First-principles data

* ZrTiInC [P$\bar{6}$m2, no. 187], neutral Ti$_{i}$, 32-atom cell: LAK D(E) averaged from about 0.4 eV below to about 0.4 eV above E$_F$ 0.422 states/eV per atom
* BiTeCl [P63mc], neutral Te vacancy, under +1.6% of biaxial strain in the (0001) plane (on the ordered crystal's own axes), 24-atom cell: r²SCAN+D4 (remark: doubtful) calculated maximum bandgap in the neighbourhood of the Fermi energy 0.968 eV; vs measured: undoped BiTeCl (polar hexagonal layered, P63mc): band gap = 0.7 eV (optical spectroscopy)
* YVSi$_2$ [Pmc2$_1$, no. 26]: DFT-LDA (remark: doubtful) D(E) averaged from about 0.2 eV below to about 0.2 eV above E$_F$ 0.438 states/eV per atom
* BN [Fmm2, no. 42], neutral V$_{N}$, 24-atom cell, B-rich: r2SCAN meta-GGA (remark: doubtful: it includes the strain energy of another functional's geometry) energy of formation 5.51 eV